Simulation summary

## AgAsO2 (C2), +1.5% uniaxial strain along [001], other dimensions held
PET-OMat-S (machine-learned potential) results
E(ε) − E(0): 0.812 meV per atom
uniaxial normal stress (compression negative): 0.947 GPa

## Hf1 O6 Pb2 Ti1 (I4/m, no. 87), +1.6% (001) biaxial strain
PBEsol results
mean atomic volume: 13.1 Å^3/atom

## SnO2 (P6222)
PBE+D3(BJ) results
ΔEf: -1.13 eV per atom
experimental value: SnO2 (tetragonal, P42/mnm): formation enthalpy = -577.6 kJ/mol (298.15 K)

## Mo1 Te4 W1 (P-6m2, no. 187)
HSE06@PBE results
calculated bandgap energy: 1.15 eV

## Nb1 O4 V1 (Cmmm, no. 65), +1% (010) biaxial strain
PBEsol results
density of states within about 0.2 eV of the Fermi energy: 0.576 states/eV per atom
spin polarization near the Fermi level: 83.79 %
maximum atom-resolved spin moment: 1.521 μ_B
E(ε) − E(0): 3.502 meV per atom
direction-averaged in-plane stress σip (positive for tension): 5.323 GPa

## PdTe2, sheet
r2SCAN results
remark: doubtful
CBM effective mass: 1.17 m0

## Al1 Ga1 P1 Sb1 (Pmm2, no. 25)
PBE results
remark: doubtful: the gap is so narrow that the bands may be inverted
CBM effective mass: 0.15 m0

## Hf1 N8 Si5 (R-3m, no. 166)
WC results
calculated bandgap energy: 1.77 eV

## Hf1 Mg2 O6 Ti1 (Fm-3m, no. 225)
PBE results
calculated direct band gap: 1.189 eV

## cubic perovskite CsCdBr3 (Pm-3m)
MACE-MPA-0 (machine-learned potential) results
bulk modulus B: 23 GPa

## Ba2BiNbO6 (Pmm2)
PBE results
hole effective mass (harmonic mean over directions): 0.923 m0

## NiAgIn (P3m1)
rSCAN results
density of states within about 0.2 eV of the Fermi energy: 0.464 states/eV per atom

## As2 Ga1 In2 P1 (Cm, no. 8), -1% (001) biaxial strain
HSE06+D4 results
calculated direct band gap: 1.031 eV

## Cd7 Sn1 (P4/mmm, no. 123)
PBE results
ΔEf: 0.00 eV per atom

## MgZn3O4 (Amm2), -1.2% biaxial strain in the (010) plane
PBEsol results
mean atomic volume: 12.3 Å^3/atom

## WMo3N4 (P2/m), +3% uniaxial strain along [010]
PBE results
calculated bandgap energy: 0.00 eV

## O8 Si3 Ti1 (P3, no. 143), pressurized to 1.5 GPa
r2SCAN results
calculated bandgap energy: 4.78 eV

## Co1 Mn1 O4 Si1 (Pnma, no. 62)
PBE+U results
mean atomic volume: 11.3 Å^3/atom

## Mo1 Se4 W1, 2D sheet
HSE06 results
electron affinity χ: 3.44 eV

## spinel Zr3N4
WC results
mean atomic volume: 13.5 Å^3/atom
experimental value: Zr3N4 (I-43d): volume = 10.94 Å³/atom (diffraction)

## C2 Si1 Zr1 (R3m, no. 160)
PBEsol results
CBM effective mass: 0.49 m0

## Pt3Se4Te2 (P3m1), +2% biaxial strain in the (0001) plane
r²SCAN+rVV10 results
density of states within about 0.2 eV of the Fermi energy: 0.294 states/eV per atom

## Br3 Rb1 Sn1 (Pm-3m, no. 221)
r2SCAN results
mean atomic volume: 39.3 Å^3/atom

## Al2 Ba1 O6 Zr1 (P4/mmm, no. 123)
HSE06@PBE results
calculated bandgap energy: 3.60 eV